First-principles data

Q: What does MACE-MPA-0+D3(BJ) (machine-learned potential) give for Sc₂Se₂Te (space group R3m, No. 160)?
A: The formation energy is -1.52 eV/atom.

Task: estimate the GGA-PBE result for PtFeLaGe₂ (space group I-4m2, No. 119).
Answer: formation energy -0.67 eV/atom

Task: estimate the r2SCAN+rVV10 result for Pb3Ge2Sn (space group P3m1) (remark: doubtful: it includes the strain energy of another functional's geometry).
Answer: formation energy 0.21 eV/atom

Q: What does GGA-PBEsol give for MgCd2HgTe4 (space group Cm)?
A: The formation energy is -0.43 eV/atom.

Q: What does r²SCAN give for Ta2WMoSe8 (space group P3m1) (remark: doubtful: it includes the strain energy of another functional's geometry)?
A: The formation energy is -0.76 eV/atom.

Q: What does GGA-PBEsol give for AuLiSb (space group P-43m, No. 215) (remark: doubtful: it includes the strain energy of another functional's geometry)?
A: The formation energy is -0.21 eV/atom.

Q: What does r²SCAN give for ordered WSe₁.₂₅Te₀.₇₅ (space group P3m1, No. 156) (remark: doubtful: it includes the strain energy of another functional's geometry)?
A: The formation energy is -0.36 eV/atom.

Q: What does revPBE+D3 give for Hg₃S₂Se (space group Imm2, No. 44)?
A: The formation energy is -0.25 eV/atom.

Task: estimate the GGA-PBE result for InYLi₂O₄ (space group I-4m2, No. 119).
Answer: formation energy -2.29 eV/atom

Task: estimate the r²SCAN result for Ga2AlSb3 (space group Cm) (Cm order).
Answer: formation energy -0.24 eV/atom

Task: estimate the GGA-PBE result for Co₃FeS₈ (space group R-3, No. 148).
Answer: formation energy -0.40 eV/atom

Task: estimate the GGA-PBE result for Cr₂Pr₅Sb (space group I4/mcm, No. 140).
Answer: formation energy -0.04 eV/atom

Q: What does SevenNet-l3i5 (machine-learned potential) give for neighborite (sodium magnesium fluoride)?
A: The formation energy is -3.28 eV/atom.
As measured, it has a formation enthalpy of -1702 kJ/mol (powder, 298 K, precipitation calorimetry).

Q: What does PBE+U give for Rb2CuFeF6 (space group I4/mmm)?
A: The formation energy is -2.57 eV/atom.

Q: What does GGA-PBEsol give for Ru₃YSi₂ (space group P6/mmm, No. 191)?
A: The formation energy is -0.67 eV/atom.

Task: estimate the GGA-PBEsol result for NbZrNO₃ (space group P2₁, No. 4).
Answer: formation energy -2.69 eV/atom